Simulation summary

formula & symmetry & system & theory & remark & result & measured \\
\hline
Pt2NiCuAl6 & Cm & - & SevenNet-0 (machine-learned potential) & - & lowest optical phonon frequency at Γ (imaginary shown as negative) 74.01 cm^-1 & - \\
LaCuAuGe2 & I-4m2 & neutral Cu vacancy, 25-atom cell & r2SCAN meta-GGA & - & mean outward displacement of first-shell atoms from the defect site 0.025 Å; maximum host-atom displacement Δr_max 0.042 Å & - \\
Rh2PdZn3 & P4/mmm & - & DFT-LDA & doubtful: it includes the strain energy of another functional's geometry & formation energy from the elements -0.48 eV atom⁻¹ & - \\
MoPt12In3 & P4/mmm & neutral missing In atom (site 2 of 2), 32-atom supercell, elemental reference states & r2SCAN meta-GGA & - & formation energy E_f 2.68 eV & - \\
Ba2RuAlO6 & Fm-3m & neutral missing Ba atom, 30 atoms per supercell & HSE06 hybrid DFT & not the ground state & calculated width of the largest electronic gap close to EF 0.685 eV; calculated energy separation between the highest filled and lowest empty states 0.000 eV; cell spin magnetic moment 7 μB; maximum local spin moment 1.899 μB & - \\
La4SOSe4 & Amm2 & - & DFT-LDA & doubtful: the cell and its end members may not have kept one structure & E_mix (ref. La2SSe2 and La2OSe2, both Cmcm) -24.26 meV/atom & - \\
(100) Be3ZnO4 surface & I-42m & 8.0 Å thick & MACE-MPA-0 (machine-learned potential) & - & surface energy per unit area 2.67 J/m² & - \\
Nb2VMo & F-43m & - & DFT (PBEsol) & - & mean atomic volume 15.7 Å³ per atom & - \\
Au2In & I4/mmm & substitutional Pd on the Au site, 1/18 substitution & optPBE-vdW & - & energy of substitution -0.38 eV & - \\
akimotoite (MgSiO3) & R-3 & In substituting for Si, 1 in 8 & HSE06 hybrid DFT & doubtful: it includes the strain energy of another functional's geometry & energy of substitution 7.80 eV & - \\
(100) KAu3Sn3 surface & Pmmn & 9.3 Å thick & HSE06 hybrid DFT & - & calculated band gap Eg 0.00 eV & - \\
Zr3GeO8 & P-43m & - & DFT (PBEsol) & - & mean atomic volume 10.7 Å³ per atom & Zr3GeO8 (I-42m): volume 10.91 Å³/atom (diffraction) \\
YAuO & P4/nmm & (100) surface, 7.6 Å film & r2SCAN+rVV10 & - & calculated band gap Eg 0.83 eV & - \\
YRhSb & F-43m & substitutional Lu on the Y site, 1/8 substitution & DFT (PBEsol) & - & N(E) within ~0.4 eV of EF 0.908 states/eV per atom & - \\
Mg2CuF8 & C2/m & - & r2SCAN meta-GGA & - & total magnetic moment per atom 0.09 μB/atom & - \\
PdAu6 & P4/mmm & - & optPBE-vdW & - & calculated band gap Eg 0.00 eV & - \\
Mg3Hf2 & R-3m & - & PET-MAD-S 1.6 (machine-learned potential) & - & elastic stiffness coefficient c44 16.98 GPa; VRH Poisson's ratio 0.331; speed of sound (longitudinal, polycrystalline) 3.592 km s⁻¹; vt (polycrystal) 1.805 km s⁻¹; Debye characteristic temperature from elastic data 213.1 K & - \\
SrRhNiGa2 & I-4m2 & substitutional Co on the Rh site, 1/5 substitution & PET-OMat-S (machine-learned potential) & - & energy of substitution 1.04 eV & - \\
(001) perovskite scandium chromite surface & - & 5.0 Å thick & HSE06 hybrid DFT & not the ground state & total magnetic moment per atom 0.60 μB/atom & - \\
Be2SnSiSb3As & P1 & - & DFT-LDA & doubtful: the gap is so narrow that the bands may be crossed or inverted & calculated band gap Eg 0.09 eV & - \\
ordered WHf0.5Ti0.5SiGe3 & C2 & - & PET-OMat-S (machine-learned potential) & - & mean atomic volume 15.7 Å³ per atom & - \\
CdSr3CaO5 & Cm & - & PBEsol+D3 & doubtful: it includes the strain energy of another functional's geometry & formation energy from the elements -2.69 eV atom⁻¹ & - \\
Mg2RhAu & Fm-3m & (110) surface, 8.9 Å film & DFT-LDA & - & vacuum work function 4.14 eV & - \\
Y4SiPSe2 & P2/m & - & HSE06 hybrid DFT & - & Debye characteristic temperature from elastic data 376.9 K & - \\